3C-AlN, +1.6% [111] uniaxial strain
functional: DFT-PBE
V/N: 10.8 Å^3/atom
measured: unstrained AlN (P63mc): volume = 10.43 Å³/atom (diffraction)

tetragonal ScZnAlC<sub>2</sub> [P-4m2, no. 115]
functional: MACE-MPA-0 (machine-learned potential)
formation energy per atom: 0.23 eV/atom

Al4PAs3 [Pmm2]
functional: DFT (LDA)
formation energy per atom: -0.53 eV/atom

Bi2Sb2Se3STe2 [Pm], +2.25% shear strain between [100] and [010]
functional: HSE06@PBE
calculated energy band gap: 0.90 eV

cubic LiMg<sub>2</sub>Pt [Fm-3m, no. 225], +1% (001) biaxial strain, out-of-plane dimension fixed
functional: PET-OMAD-S (machine-learned potential)
lowest Γ-point phonon frequency excluding acoustic modes (imaginary reported as negative): 149.2 cm-1

Ti3W3Al2C4 [P-3m1]
functional: LAK
remark: doubtful: it includes the strain energy of another functional's geometry
formation energy per atom: -0.48 eV/atom

CaF2-type AuIn<sub>2</sub>
functional: DFT-PBE
formation energy per atom: -0.24 eV/atom
measured: formation enthalpy = -18 kcal/mol, or -0.26 eV/atom (298.15 K)

Ga4Se3S [P3m1], +1% biaxial strain in the (0001) plane
functional: HSE06@PBE
calculated energy band gap: 1.38 eV

monoclinic VCuI<sub>2</sub>F [P2/m, no. 10]
functional: DFT-PBEsol
total magnetic moment per atom: 0.00 Bohr magnetons per atom

cubic CrH<sub>2</sub> [Fm-3m, no. 225]
functional: DFT (LDA)
remark: not the ground state; doubtful
modulus of rigidity (Hill average): 109.3 GPa
Hill-averaged Young's modulus: 282.5 GPa
second-order elastic constant C<sub>11</sub>: 375.5 GPa
second-order elastic constant C<sub>12</sub>: 151.6 GPa
second-order elastic constant C<sub>44</sub>: 107.6 GPa
Poisson's ratio from the Hill-averaged bulk and shear moduli: 0.292

orthorhombic La<sub>2</sub>YTaO<sub>7</sub> [Cmmm, no. 65]
functional: DFT-r2SCAN
calculated E<sub>g</sub> (direct): 3.783 eV

monoclinic GeSiCSn [Cm, no. 8], at p = 20 GPa
functional: DFT-PBEsol
density of states N(E) averaged over approximately E<sub>F</sub> ± 0.2 eV: 0.281 states/eV per atom